| compound | space group | system | method | remark | result | measured |
|---|---|---|---|---|---|---|
| NiO | R-3m | under uniaxial strain of -3% in the [1-100] direction | PBEsol+SOC | - | magnetization M 0.0 Bohr magnetons per atom | - |
| Zr4CB3 | P2/m | - | GGA-PBEsol | - | average volume per atom 14 Å³/atom | - |
| O | P42/mnm | at 1.5 GPa | QSGW | - | theoretical band gap 9.1 eV | - |
| FrK2F3 | P-3m1 | +2.4% uniaxial strain along [0001] | GGA-PBEsol | - | ε_s 8 | - |
| LuMoO4Cl | P-1 | - | B3LYP | without LO-TO splitting | highest phonon wavenumber at q = 0 (without LO–TO splitting) 973 cm⁻¹ | - |
| MoIr4Al5 | P4/mmm | - | GGA-PBEsol | - | electronic DOS in a window of about ±0.2 eV centered on the Fermi energy 0.428 states/eV per atom; G_VRH 108.7 GPa; Hill-averaged Young's modulus 281.8 GPa; elastic stiffness coefficient c11 342.7 GPa; elastic stiffness coefficient c12 195.2 GPa; elastic stiffness coefficient c13 168.6 GPa | - |
| 1T-VSe2 | P-3m1 | - | MGGAC | - | electronic DOS in a window of about ±0.2 eV centered on the Fermi energy 0.514 states/eV per atom; average v_F 1.996 10⁵ m/s; spin polarisation of the electronic states near the Fermi level 84.81 %; maximum local spin moment 1.378 μ_B | - |
| tetragonal SiS2 | I-42d | under uniaxial strain of +0.5% in the [100] direction | PET-OMat-S (machine-learned potential) | - | average volume per atom 23 Å³/atom | unstrained SiS2 (I-42d): volume = 21.34 Å³/atom (diffraction) |
| NaLiAu2Pb2Te4 | P2 | under uniaxial strain of -3% in the [100] direction | HSE | - | lowest optical phonon frequency at Γ (imaginary shown as negative) 24.85 cm⁻¹ | - |
| GaAsO3 | R3m | - | LDA | - | formation energy per atom -1.7 eV per atom | - |
| LiH3S2 | C2/m | - | SevenNet-0+D3(BJ) (machine-learned potential) | - | average volume per atom 16 Å³/atom | - |
| Rb2MnBr4 | I4/mmm | - | PBEsol+DMFT | not the ground state | long-time d-shell moment in the paramagnet (maximum over sites) 4.856 μ_B; max. d-shell μ_inst 4.870 μ_B | - |
| 2H-SnS2 | P-3m1 | - | r2SCAN+rVV10 | - | average volume per atom 23 Å³/atom | - |
| Ca5Sb2OTe | P4/mmm | - | SevenNet-0 (machine-learned potential) | - | incompressibility 43 GPa | - |
| ZnInGaSe3Te | P1 | - | r²SCAN | - | average volume per atom 28 Å³/atom | - |
| TiPtAl2 | P4/mmm | on the lattice of TiNiAl2 | HSEsol | - | electronic DOS in a window of about ±0.2 eV centered on the Fermi energy 0.260 states/eV per atom; average v_F 5.388 10⁵ m/s | - |